First-principles data

Task: estimate the PBE+D3(BJ) result for W3MoSe6Te2 (Pmm2).
Answer: E_form -0.45 eV atom⁻¹

Task: estimate the rigid-ion Morse (force field) result for rock-salt NiO (-1% biaxial strain in the (001) plane) (remark: not the ground state).
Answer: average volume per atom 9.1 Å³ per atom
As measured, unstrained NiO (Fm-3m) has a volume of 9.11 Å³/atom (diffraction).

Task: estimate the SevenNet-0 (machine-learned potential) result for NaNbO3 (R3m) (+0.75% biaxial strain in the (0001) plane).
Answer: E_strained − E_unstrained 1.053 meV/atom and mean biaxial stress (tension positive) 1.714 GPa

Task: estimate the vdW-DF-C09 result for ordered Si0.5Sn0.5 (Cm, No. 8) (remark: doubtful).
Answer: DOS within ~0.2 eV of E_F 0.061 states/eV per atom

Q: What does GFN1-xTB (tight binding) give for hexagonal diamond Si (P63/mmc)?
A: The elastic Debye temperature θ_D is 543.9 K.
Measurements on Si (Fd-3m) find a Debye temperature of 640 K.

Task: estimate the DFT (LDA) result for PBr3 (P63, No. 173) (-0.5% biaxial strain in the (0001) plane).
Answer: theoretical E_g^dir 2.923 eV

Task: estimate the PET-OMat-S (machine-learned potential) result for In2GaAlN4 (Pm).
Answer: frequency of the lowest Γ-point optical mode (negative values denote imaginary frequencies) 96.16 cm⁻¹

Q: What does DFT-PBEsol give for HgInGaTe4 (Aem2)?
A: The calculated density is 6.532 g cm⁻³, the average nearest-neighbor distance is 2.698 Å, the a is 8.642 Å, the cell parameter along the b axis is 8.599 Å and the unit-cell edge length c is 12.26 Å.

Q: What does HSE06@PBE give for WSeTe (P-6m2)?
A: The theoretical E_g^dir is 1.219 eV.

Task: estimate the rVV10 result for IrMoSe4 (P2/m, No. 10).
Answer: magnetic moment per atom 0.23 μ_B/atom

Q: What does MACE-MPA-0 (machine-learned potential) give for ZrSi5C4Ge2 (R3, No. 146)?
A: The K_0 is 117 GPa.

Q: What does DFT-PBE give for Ag2TaNbO6 (R3) (-1% biaxial strain in the (11-20) plane)?
A: The E_strained − E_unstrained is 1.691 meV/atom and the mean biaxial stress (tension positive) is -2.020 GPa.

Task: estimate the optB88-vdW result for VScBr6 (P-31m, No. 162) (+1% uniaxial strain along [1-100]).
Answer: magnetic moment per atom 0.25 μ_B/atom

Task: estimate the DFT (LDA) result for Sn2GeSiO6 (R3).
Answer: orientationally averaged effective hole mass (harmonic average) 0.497 m0

Task: estimate the PET-MAD-S 1.6 (machine-learned potential) result for MoSi2C3 (P3m1, No. 156).
Answer: E_form 0.03 eV atom⁻¹

Task: estimate the DFT-PBE result for InSc5N6 (Cmmm, No. 65) (+1.5% shear strain between [100] and [001]).
Answer: orientationally averaged effective hole mass (harmonic average) 0.362 m0, E_strained − E_unstrained 1.265 meV/atom and shear stress 2.290 GPa

Q: What does revPBE give for La8N4Te3Se3 (Pm, No. 6)?
A: The electron band mass is 0.71 m0.

Task: estimate the revPBE result for Ta3N5 (Cmcm, No. 63).
Answer: electron band mass 0.42 m0

Task: estimate the DFT-r2SCAN result for ordered Sn0.5Si0.5O2 (I-4, No. 82).
Answer: theoretical E_g^dir 4.020 eV

Q: What does DFT-PBE give for Mn2La2N3Cl3 (P-6m2, No. 187) (on the lattice of In2Mn2N3Cl3)?
A: The theoretical energy gap is 0.00 eV.

Q: What does DFT-PBE give for β-quartz GeO2 (P6222)?
A: The average volume per atom is 16.9 Å³ per atom.
Experimentally, GeO2 (P42/mnm) has a volume of 9.26 Å³/atom (diffraction).

Task: estimate the GW (G0W0@PBE) result for AlGa2As3 (Imm2, No. 44) (+2% biaxial strain in the (001) plane).
Answer: theoretical E_g^dir 1.470 eV

Q: What does DFT-r2SCAN give for Co2IrSi6 (P-3m1, No. 164)?
A: The DOS within ~0.2 eV of E_F is 0.292 states/eV per atom.

Q: What does DFT (LDA) give for Hf2AlKO6 (P4/mmm, No. 123) (remark: doubtful: the gap is so narrow that the bands may be crossed or inverted)?
A: The theoretical E_g^dir is 0.482 eV.

Task: estimate the DFT-r2SCAN result for a sheet of Hf2TeSeS2 (+1% biaxial strain in its plane).
Answer: electron affinity 4.89 eV

Q: What does PBE+U give for Cr6CaSr2O12 (P-6, No. 174)?
A: The average volume per atom is 11.4 Å³ per atom.

Q: What does DFT-PBE give for B6N5P (R3) (-3.6% biaxial strain in the (0001) plane, other dimensions held)?
A: The electron band mass is 0.40 m0.

Q: What does LAK give for a sheet of RuNiCl6?
A: The electron affinity is 6.13 eV.

Q: What does PBEsol+D3 give for t-Te (+0.5% biaxial strain in the (10-10) plane)?
A: The average volume per atom is 31.8 Å³ per atom.
In the lab, unstrained Te (P3221) shows a volume of 33.77 Å³/atom (diffraction).

Task: estimate the DFT-r2SCAN result for Ti2N2O (Cmc21, No. 36) (-2% biaxial strain in the (100) plane).
Answer: electron band mass 0.99 m0

Q: What does GW (G0W0@PBE) give for wurtzite GaAs?
A: The theoretical energy gap is 0.96 eV.
In experiments on GaAs (zincblende, F-43m), the band gap is 1.42 eV (298 K).

Task: estimate the r2SCAN+rVV10 result for GeSiCSn (Pmn21) (+1% uniaxial strain along [001]).
Answer: theoretical E_g^dir 0.461 eV